Simulation summary

- L12 hafnium trialuminide: DFT (PBEsol) volume per atom 17 Å3/atom
- BeHgS₂ (R3m, #160): LAK volume per atom 20 Å3/atom
- ordered Ge₀.₂₅Si₀.₇₅ (Fmm2, #42), -1% uniaxial strain along [100]: Tersoff (force field) volume per atom 22 Å3/atom
- InOF (R-3m): PET-OMAD-S (machine-learned potential) volume per atom 12 Å3/atom [observed: InOF (Fddd): volume = 12.48 Å³/atom (diffraction)]
- B3 beryllium sulphide: DFT (PBEsol) volume per atom 14 Å3/atom
- moissanite-6H (silicon carbide): PBE+D3(BJ) volume per atom 10 Å3/atom [observed: volume = 10.36 Å³/atom (6-layer polytype, diffraction)]
- half-Heusler titanium cobalt antimonide: revTPSS volume per atom 16 Å3/atom
- α-tin: DFT (PBE) volume per atom 37 Å3/atom [observed: volume = 34.19 Å³/atom (diffraction)]